First-principles data

We ran r2SCAN meta-GGA on Y2MgRu2 in I4/mmm and found that its cell volume per atom is 21 Å3/atom. When tetragonal Pb<sub>5</sub>SnY<sub>2</sub> in P4/mmm is calculated with r2SCAN meta-GGA, the cell volume per atom is 28 Å3/atom. We ran r²SCAN+rVV10 on orthorhombic Sc<sub>2</sub>Se<sub>4</sub>Sn in Pnma and found that its cell volume per atom is 24 Å3/atom. We ran r2SCAN meta-GGA on cubic Br<sub>6</sub>K<sub>2</sub>Se in Fm-3m and found that its cell volume per atom is 32 Å3/atom. Experiment gives it a volume of 30.91 Å³/atom (diffraction). When In3Ta3O6(BO3)2 in P31m is calculated with r2SCAN meta-GGA, the cell volume per atom is 13 Å3/atom. When CsNaSb2Se4 in P2/c is calculated with r²SCAN+rVV10, the cell volume per atom is 33 Å3/atom. When rhombohedral CuLiRuSi in R-3m is calculated with r2SCAN meta-GGA, the cell volume per atom is 12 Å3/atom. When tetragonal AlLiMoSi in P4/nmm is calculated with DFT (PBEsol), the cell volume per atom is 13 Å3/atom. We ran r²SCAN+rVV10 on trigonal Ba<sub>2</sub>GeI<sub>6</sub> in P31m and found that its cell volume per atom is 39 Å3/atom. We ran r²SCAN+rVV10 on Cu2MgGeSe4 in I-4 and found that its cell volume per atom is 22 Å3/atom. When titanite-type NaO<sub>5</sub>PTi is calculated with r2SCAN meta-GGA, the cell volume per atom is 11 Å3/atom. When orthorhombic InLiMg<sub>4</sub> in Amm2 is calculated with r2SCAN meta-GGA, the cell volume per atom is 22 Å3/atom.